DFT (PBEsol) predicts that tetragonal TiRh₄Zn₂Al (space group P4/mmm) has an average volume per atom of 13.3 Å³/atom.

hybrid DFT (HSE06) gives monoclinic Sr₂AgAuPSb (space group Cm) an average volume per atom of 26.0 Å³/atom.

DFT (LDA) predicts that rhombohedral SrCP₂ (space group R3̄m) has an average volume per atom of 28.8 Å³/atom.

DFT (r2SCAN) gives orthorhombic Mg₂CdS₂Se (space group Cmc2₁) an average volume per atom of 24.6 Å³/atom.

BEEF-vdW predicts that Mn2Co3Al (space group Cmmm) has an average volume per atom of 11.7 Å³/atom.

optB88-vdW gives tetragonal Sc₂PdCu (space group P4/mmm) an average volume per atom of 17.6 Å³/atom.

DFT (PBEsol) predicts that Ba2Zn4AlGaCd2 (space group Amm2) has an average volume per atom of 22.9 Å³/atom.

r²SCAN+SOC gives monoclinic NbP₂ (space group C2/m) an average volume per atom of 16.1 Å³/atom.

PET-MAD-S 1.6 (machine-learned potential) predicts that tetragonal Li₃InAl₂S₆ (space group I4̄) has an average volume per atom of 20.8 Å³/atom.

PET-OMat-S (machine-learned potential) gives LaInTe2 (space group R3m) an average volume per atom of 38.4 Å³/atom.

SevenNet-0 (machine-learned potential) predicts that cubic Al₄AsBi₃ (space group P4̄3m) has an average volume per atom of 30.5 Å³/atom.

SevenNet-0 (machine-learned potential) predicts that monoclinic Ta₂NbRu₆Pt₃ (space group C2/m) has an average volume per atom of 15.2 Å³/atom.

WC gives trigonal Cu₂ZrBi₂ (space group P3̄m1) an average volume per atom of 22.6 Å³/atom.

DFT (PBEsol) gives rhombohedral Ga₆AlBi₇ (space group R3m) an average volume per atom of 31.8 Å³/atom.

DFT (PBEsol) gives AlN (space group Fm-3m) (-3.6% biaxial strain in the (001) plane) an average volume per atom of 7.9 Å³/atom. Measurements on unstrained AlN (P63mc) find a volume of 10.43 Å³/atom (diffraction).

hybrid DFT (HSE06) gives orthorhombic Pt₂Pd₂In (space group Immm) an average volume per atom of 15.9 Å³/atom.

DFT (LDA) predicts that tetragonal Ca₄BiTe₂Br (space group I4/mmm) (P = 1.5 GPa) has an average volume per atom of 28.7 Å³/atom.

r²SCAN+D3(BJ)-ATM predicts that RbSc2F7 (space group Cmmm) has an average volume per atom of 14.2 Å³/atom.

optB88-vdW predicts that hexagonal ordered W₀.₅Mo₀.₅SSe (space group P6̄m2) has an average volume per atom of 19.7 Å³/atom.

PET-OMAD-S (machine-learned potential) gives GaBP2 (space group P-4m2) (+0.5% uniaxial strain along [001]) an average volume per atom of 15.4 Å³/atom.

hybrid DFT (HSE06) predicts that orthorhombic NbTa₂MoB₄ (space group Amm2) has an average volume per atom of 10.9 Å³/atom.

WC gives orthorhombic Cs₂PdS₂ (space group Immm) an average volume per atom of 28.0 Å³/atom.

DFT (LDA) gives orthorhombic Ga₂S₂Se (space group Imm2) an average volume per atom of 21.3 Å³/atom.

DFT (r2SCAN) gives Ga3P2As (space group Imm2) an average volume per atom of 21.0 Å³/atom.